Q: What does r²SCAN give for Nb3GeC (space group Cmcm)?
A: The phonon-limited electrical resistivity at room temperature in the lowest-resistivity direction is 27.94 micro-ohm cm.

Task: estimate the r²SCAN result for a KNbO2(SeO4)·H2O(100) slab (space group P2_1/c).
Answer: ionization potential 6.23 eV

Task: estimate the r2SCANh result for Mg2VO3 (space group P-3m1).
Answer: theoretical E_gap 3.08 eV

Task: estimate the r²SCAN result for BaO2 (space group Pa-3) (remark: without LO-TO splitting).
Answer: top zone-centre optical mode 873 cm-1
When BaO2 (I4/mmm) is measured, the highest zone-centre phonon is 843 cm⁻¹ (powder, Raman).

Q: What does r²SCAN give for B32 NaTl?
A: The density is 7.19 g/cm^3, the decomposition energy ΔE_d (compound minus competing phases) is -16 meV per atom, the cohesive energy of the solid is 1.75 eV atom⁻¹ and the total density of states (TDOS) at E_F is 0.26 per eV per atom.

Q: What does r2SCAN+rVV10 give for LiMg2GaSe4 (space group I-42m)?
A: The mean refractive index change per unit pressure is 4.05 10⁻³ per GPa, the largest stress-optical coefficient is 19.41 per TPa, the max. AOFM for longitudinal acoustic waves is 1.68 10⁻¹⁵ s³/kg and the max. Brillouin FOM (n⁷p²/ρv) is 59.0 10⁻⁹ m² s/kg.

Q: What does r²SCAN give for a Gd3MgO(100) slab (space group Pm-3m)?
A: The surface energy is 0.96 J m-2.

Task: estimate the r²SCAN result for Ag2Se (space group P212121).
Answer: mean atomic volume 20.1 Å^3/atom
In the lab, it shows a volume of 19.86 Å³/atom (290 K, diffraction).